Calculated properties

Task: estimate the HSE06 result for a (11$\bar{2}$0)-oriented surface of ordered Sc$_{0.5}$Al$_{0.5}$N [P$\bar{6}$m2] (7.0 Å thick layer).
Answer: calculated E$_g$ 2.07 eV

Task: estimate the HSE06 result for Ag1 In1 S1 Se1 [I2$_1$2$_1$2$_1$].
Answer: calculated E$_g$ 0.69 eV

Task: estimate the PBE0@PBE result for a (110)-oriented surface of fluorite CdF$_2$ (15.2 Å thick layer).
Answer: calculated E$_g$ 5.77 eV
When bulk CdF2 (Fm-3m) is measured, the band gap is 8.0 eV (approximate value).

Q: What does HSE06 give for a (111)-oriented surface of C [Fd$\bar{3}$m] (12.3 Å film with H-terminated surfaces)?
A: The calculated E$_g$ is 3.32 eV.
As measured, bulk C (diamond, Fd-3m) has a band gap of 5.47 eV.